DFT results

We ran r2SCAN on cubic Laves phase LaCo₂ (remark: without LO-TO splitting) and found that its ω_max(Γ) is 212 1/cm. When PtPb₂ intermetallic (space group Fm3̄m) (cell parameters taken from PtIn₂) is calculated with HSE06 (remark: without LO-TO splitting), the ω_max(Γ) is 145 1/cm. We ran PET-MAD-S 1.6 (machine-learned potential) on ordered CsLiS₀.₅Se₀.₅ (space group P4mm) (remark: without LO-TO splitting) and found that its ω_max(Γ) is 353 1/cm. We ran LDA on RbIrSe₂ (rubidium iridium selenide) (space group P3̄m1) (remark: without LO-TO splitting) and found that its ω_max(Γ) is 225 1/cm. We ran r2SCAN on Ga₂SbS₄ (space group I4/m) (biaxial ε_∥ = +2.4%, (001) plane) (remark: without LO-TO splitting) and found that its ω_max(Γ) is 392 1/cm. When In5PSb4 (space group Imm2) is calculated with PBEsol (remark: without LO-TO splitting), the ω_max(Γ) is 296 1/cm. When Zn6Te5S (space group Cm) (+2% biaxial strain in the (001) plane) is calculated with PET-MAD-S 1.6+D3(BJ) (machine-learned potential) (remark: without LO-TO splitting), the ω_max(Γ) is 271 1/cm. Experiment gives GaSb (F-43m) a highest zone-centre phonon of 226 cm⁻¹ (by Raman scattering, on a bulk sample). When zinc-blende GaSb (space group F4̄3m) is calculated with PET-OMat-S (machine-learned potential) (remark: without LO-TO splitting), the ω_max(Γ) is 212 1/cm. We ran HSE06 on SrLiAs (strontium lithium arsenide) (space group P6̄m2) (remark: without LO-TO splitting) and found that its ω_max(Γ) is 402 1/cm. When Mn3N (space group P6322) is calculated with MACE-MPA-0 (machine-learned potential) (remark: not the ground state; without LO-TO splitting), the ω_max(Γ) is 548 1/cm. When In₃Al₃NP₅ (space group P3m1) (uniaxial [11̄00] strain of +0.5%) is calculated with PBEsol (remark: without LO-TO splitting), the ω_max(Γ) is 511 1/cm. We ran r2SCAN on VPtGe (space group P21/m) (+4.5% biaxial strain in the (100) plane, other dimensions held) (remark: without LO-TO splitting) and found that its ω_max(Γ) is 264 1/cm.